Calculated properties

At the r2SCAN meta-GGA level, PbSi₂CGe₂ in No. 8 (on the lattice of SnSi2CGe2) (remark: doubtful) shows a N(E) within ~0.2 eV of E_F of 0.180 states/eV per atom.
According to r2SCAN meta-GGA, Ag₂TiZn in No. 225 has a volume of 16.1 A^3/atom.
At the PET-OMat-S (machine-learned potential) level, Co₃Ru₃Nb₂ in No. 115 (-0.5% uniaxial strain along [100]) shows a strain energy of 0.193 meV atom⁻¹ and a uniaxial stress (tension positive) of -0.847 GPa.
According to DFT (PBEsol), ZrTaF6 in I4/mmm has a highest Gamma-point phonon wavenumber of the calculated cell of 534.1 1/cm.
At the DFT (PBE) level, ordered W₀.₅Mo₀.₅N in No. 156 (-0.5% uniaxial strain along [11-20]) shows a lattice parameter a of 2.940 angstrom, a lattice constant c of 6.363 angstrom, a crystallographic density D_x of 10.77 g cm⁻³, a mean nearest-neighbour distance of 1.995 angstrom, a shortest bond length from Mo to its first coordination sphere of 2.003 angstrom and a distance from molybdenum to the furthest atom in its first coordination sphere of 2.059 angstrom.
According to DFT (PBE), AgO in P21/c (remark: without LO-TO splitting) has a top zone-centre optical mode of 518 1/cm.
According to GW (G0W0@PBE), PdCs₂C₂ in No. 164 has a computed E_g of 2.38 eV.
At the DFT-LDA level, InBNP in No. 38 (remark: doubtful: it includes the strain energy of another functional's geometry) shows a formation energy per atom of 0.50 eV per atom.
At the GFN1-xTB (tight binding) level, wurtzite copper iodide (+0.8% uniaxial strain along [0001]) shows a volume of 29.8 A^3/atom. Experimentally, unstrained CuI (P63mc) has a volume of 28.51 Å³/atom (diffraction).
According to PBE+D3(BJ), ScLuO₂I₂ in No. 99 (remark: without LO-TO splitting) has a top zone-centre optical mode of 547 1/cm.
According to PET-OMat-S (machine-learned potential), CuLi₂Sb in No. 216 has a volume of 15.9 A^3/atom.
At the DFT-LDA level, B₃AlIn₂N₆ in No. 157 shows a mean clamped-ion dielectric constant of 6.303 and a static refractive index n(0) averaged over directions of 2.510.